Calculated properties

## Y4CuO7 in C2/m
MACE-MPA-0 (machine-learned potential) results
average volume per atom: 13.3 Å³ per atom

## rhombohedral RuPt2AgIr4 in R-3m, #166, on the lattice of RuPt2AgCu4
GGA-PBEsol results
mean density of states in a window of roughly ±0.2 eV centred on EF: 1.224 states/eV per atom
spin polarization around the Fermi energy: 6.68 %
largest local magnetic moment (spin contribution): 1.045 μ_B

## monoclinic PtCu2Al4 in C2/m, #12, on the lattice of CoCu2Al4
MS0 results
mean density of states in a window of roughly ±0.2 eV centred on EF: 0.364 states/eV per atom

## rhombohedral Pt2Se3 in R-3m, #166
r²SCAN results
remark: doubtful: it includes the strain energy of another functional's geometry
ΔHf: -0.24 eV atom⁻¹

## tetragonal Zr5Ru4In in P4/mmm, #123, +1.2% uniaxial strain along [100]
HSE results
strain energy Es: 2.219 meV per atom
uniaxial stress (+ tensile, − compressive): 3.286 GPa

## orthorhombic Ga5NPAs3 in Imm2, #44
TASK results
electron band mass: 0.10 mₑ

## Ni2RhAl3 in P3m1
mBEEF results
ΔHf: -0.38 eV atom⁻¹

## TiZr3S4Se4 in P3m1, -0.5% uniaxial strain along [1-100]
r²SCAN+D3(BJ) results
strain energy Es: 0.256 meV per atom
uniaxial stress (+ tensile, − compressive): -0.627 GPa

## cubic Sc2Pt6B in Fm-3m, #225
GGA-PBEsol results
remark: without LO-TO splitting
top zone-centre optical mode: 603 cm-1

## Ti7Mo6 in R-3m, +0.75% biaxial strain in the (0001) plane
GGA-PBEsol results
average volume per atom: 16.4 Å³ per atom

## orthorhombic-I HfO2 in Pbca
PET-OMAD-S (machine-learned potential) results
average volume per atom: 10.8 Å³ per atom
measured: volume 11.04 Å³/atom (diffraction)

## orthorhombic Nb2In in Cmcm, #63
MACE-MPA-0 (machine-learned potential) results
remark: without LO-TO splitting
top zone-centre optical mode: 189 cm-1